Calculated properties

1. orthorhombic LaBa$_3$ [Cmmm]: r2SCAN+SOC volume per atom 55 Å^3/atom
2. hexagonal strontium telluride [P6$_3$/mmc], at 3 GPa: r2SCAN+D3(BJ) volume per atom 35 Å^3/atom
3. YInSi2O7 [C2]: LDA volume per atom 12 Å^3/atom
4. orthorhombic Ga$_2$In$_2$PAs$_3$ [Fmm2]: HSE06 volume per atom 25 Å^3/atom
5. Hg6SeSTe4 [#5]: PET-OMAD-S (machine-learned potential) volume per atom 28 Å^3/atom
6. orthorhombic GaAuNi$_2$ [Cmmm]: PET-OMat-S (machine-learned potential) volume per atom 13 Å^3/atom
7. Au4Ag [I4/mmm]: TM volume per atom 17 Å^3/atom
8. CdLa3O [Pm-3m], -1% uniaxial strain along [110]: HSE12s volume per atom 26 Å^3/atom
9. CaMgO2 [P4/nmm]: PBEsol volume per atom 13 Å^3/atom
10. cubic Al$_4$NbZr [F$\bar{4}$3m]: PET-MAD-S 1.6 (machine-learned potential) volume per atom 16 Å^3/atom
11. cubic AlCu$_2$Ti [Fm$\bar{3}$m]: r2SCAN volume per atom 13 Å^3/atom [lab value: volume = 13.66 Å³/atom (diffraction)]
12. monoclinic RhTeS$_2$ [C2/m]: LDA volume per atom 20 Å^3/atom
13. triclinic InScRb$_2$I$_2$Br$_4$ [P$\bar{1}$]: PET-OMAD-S (machine-learned potential) volume per atom 38 Å^3/atom
14. tetragonal ZnCdMg$_2$O$_4$ [P$\bar{4}$m2]: LDA volume per atom 13 Å^3/atom
15. tetragonal Au$_2$BeBr$_4$ [I$\bar{4}$2m]: HSE06 volume per atom 29 Å^3/atom
16. orthorhombic GaNi$_2$Y$_2$ [Immm], -0.75% biaxial strain in the (001) plane: LDA volume per atom 17 Å^3/atom